perovskite potassium magnesium hydride, +0.75% biaxial strain in the (001) plane by r²SCAN (remark: without LO-TO splitting) -> highest optical phonon frequency at Γ 1232 cm-1
Ba₂SrTi₃O₉ in Cmmm, at 8 GPa by r²SCAN -> average volume per atom 12.0 A^3/atom
CaFeSi₂O₆ in C2/c, +2% biaxial strain in the (100) plane by GGA-PBEsol -> total magnetic moment per atom 0.40 Bohr magnetons per atom
PbTiO₂Te in P4mm by GW (G₀W₀@PBE) -> calculated direct gap E_g,dir 1.641 eV
silicon by GGA-PBE -> average volume per atom 20.5 A^3/atom [measured: volume = 20.02 Å³/atom (diffraction)]
GaBNAs in P-6m2, at 0.5 GPa by PBE+D4 -> average volume per atom 16.2 A^3/atom
MgZn5O6 in R3, -3% biaxial strain in the (10-10) plane by GGA-PBEsol -> average volume per atom 11.6 A^3/atom
GeBi₂Te₄, nanosheet, +1% uniaxial strain along a shortest lattice vector by SCAN (remark: doubtful) -> electron affinity χ 4.40 eV